Calculated properties

Within DFT (r2SCAN), silica (P-1) is found to have a net spin moment of 0.00 Bohr magnetons per atom. TaNClF (C2/m) was studied in r²SCAN+rVV10, where its bulk elastic modulus equals 23 GPa. the Ta2Co2GaSb (2 0 1) surface (P-4m2) (NSP calculation) was studied in r²SCAN+rVV10 (remark: may be polar), where its E_surf equals 2.66 J/m². Within DFT (PBEsol), Cs2Zr9Ru12Al5Bi2 (P-4m2) is found to have a net spin moment of 0.00 Bohr magnetons per atom. Ga32As8P23N (P-42m) (gap: HSE06, wavelength: 589, thickness: 500) was studied in r²SCAN with independent particles and HSE06's gap, where absorption reaches 1 per μm, where its E(α = 1 μm⁻¹) equals 1.82 eV. Within DFT (r2SCAN), the RbKPdTeO5 (0 0 1) surface (Pmmn) is found to have an ionization potential (semilocal DFT) of 2.05 eV and a semilocal EA of 0.19 eV. The (01-13) surface of Y2ZrN3 (P-3m1) was studied in DFT (r2SCAN), where its E_surf equals 1.62 J/m². Mg12Pt9Zn4 (R-3m) was studied in DFT (r2SCAN), where its cell volume per atom equals 17.0 Å³ per atom. VFe3B4 (P2_1/m) was studied in DFT (r2SCAN), where its E_form equals -0.41 eV atom⁻¹. Fe4GaGe (P-62m) was studied in DFT (r2SCAN), where its E_form equals 0.11 eV atom⁻¹. Within DFT (r2SCAN), Ni2W4O11Te2 (I4/mmm) is found to have a cell volume per atom of 15.7 Å³ per atom. Within DFT (PBEsol), silver tantalate (R-3c) is found to have a cell volume per atom of 11.9 Å³ per atom. In the lab, AgTaO3 (R3c) shows a volume of 12.10 Å³/atom (diffraction).